[r²SCAN+U] Li₂NiMnO₄ (#10): volume = 8.6 Å³ per atom
[r2SCAN] AcPaPt₂P₂ (#164): energy of formation = -1.38 eV per atom
[r2SCAN] Cu₂Th₅As₂O₈ (#139): energy of formation = -3.21 eV per atom
[r2SCAN] PdCuBe3Al (R3m): net moment = 0.00 μB per atom
[r²SCAN+rVV10] NaLiBe₂F₆ (#134): energy of formation = -3.31 eV per atom
[PBEsol] Hf₂C (#164): resistivity at 300 K = 23.3 μΩ cm
[r2SCAN] Ta₂Mo (#164): root-mean-square Fermi velocity = 5.35 10⁵ m/s
[r2SCAN] Ti3TaC4 (Pm-3m): volume = 10.4 Å³ per atom
[r2SCAN] TbPd₂P₂ (#129): volume = 17.0 Å³ per atom
[r²SCAN, from the optical spectrum] Li4Au2InSn (R3m): plasma energy of the free electrons = 6.62 eV
[r²SCAN, for the best-conducting or the mean polarisation] Ca₃Ga₂Si₄ (#189) (remark: above a zero of ε1 at 1.88 eV that is too damped to count): energy of the lowest plasmon for the best-conducting or the mean polarisation = 14.09 eV
[PBEsol] LiLu₂Te₃ (#71): product of λ and the phonons' mean square energy = 41 meV², logarithmic mean energy of the phonons that couple = 8.1 meV
[r2SCAN] Ca2MgPt3 (R-3m): density = 9.99 g/cm³, energy above competing phases = -8 meV/atom, cohesive energy = 4.79 eV/atom, states at Fermi level = 0.36 per eV per atom
[r²SCAN, from the optical spectrum] YIr3B (Pm-3m): plasma energy of the free electrons = 4.04 eV
[BEEF-vdW] Cr₃Pt (#223): volume = 13.7 Å³ per atom [lab value: volume = 13.08 Å³/atom (diffraction)]
[r2SCAN] LiCdGaF6 (P312): net moment = 0.00 μB per atom
[HSE06 (with r²SCAN's spin-orbit coupling added)] dolomite CaMg(CO₃)₂ (#148), gap: HSE06, wavelength: 589, thickness: 500: theoretical band gap with spin-orbit coupling = 7.21 eV, theoretical excess of the least direct gap over the band gap with spin-orbit coupling = 0.47 eV
[r²SCAN+rVV10] AuPbSb (#186): energy of formation = -0.07 eV per atom
[r²SCAN+rVV10] KSe (#194): density = 2.97 g/cm³, energy above competing phases = -18 meV/atom, cohesive energy = 2.92 eV/atom
[a switching path (energies and Berry phases in r²SCAN+rVV10)] CuI (#156): ideal switching field = 284.7 MV/cm
[r2SCAN] LuY₂BeB₅ (#38): width of the hyperbolic range of photon energy = 0.00 eV, chroma C* = 14, lightness L* = 72, redness a* = -4, yellowness b* = 13, least plasma energy over polarisations = 4.37 eV
[G0W0@r²SCAN (with r²SCAN's spin-orbit coupling added)] BaMgTe₂ (#166): theoretical least direct gap by G0W0 with spin-orbit coupling = 2.98 eV, theoretical excess of the least direct gap over the band gap by G0W0 with spin-orbit coupling = 0.48 eV
[PBEsol] L11 PtAg (R-3m): resistivity at 300 K of a square wire 8 nm wide = 9.7 μΩ cm
[r²SCAN+rVV10] AgAl₂SbTe₂ (#119): net moment = 0.00 μB per atom
[r2SCAN] K3Nb3W2O15 (Cmm2): volume = 13.4 Å³ per atom
[r2SCAN] LiNiB (#63): density = 3.79 g/cm³, cohesive energy = 4.28 eV/atom, states at Fermi level = 0.43 per eV per atom
[DD-r²SCANH with spin-orbit coupling] orthorhombic BiB₃O₆: excess of the least direct gap over the band gap by DD-r2SCANH = 0.03 eV
[at 0 K, r²SCAN] Li₂ZrTeO₆ (#146): largest clamped Pockels coefficient r = 4.65 pm/V, largest clamped n³r = 38.4 pm/V, clamped n³r over the permittivity along the field in the best direction = 1.44 pm/V
[PBEsol] BaDyS₂ (#227): energy of formation = -2.12 eV per atom
[HSE06] LuBi₂AuO₄ (#123): theoretical band gap = 0.92 eV
[r²SCAN+rVV10] RbBr₂Cl (#26): energy of formation = -1.14 eV per atom
[HSE06 with spin-orbit coupling] NaBi₃S₂ (#164): band gap by HSE06 with spin-orbit coupling = 0.25 eV, topological band gap by HSE06 = 0.25 eV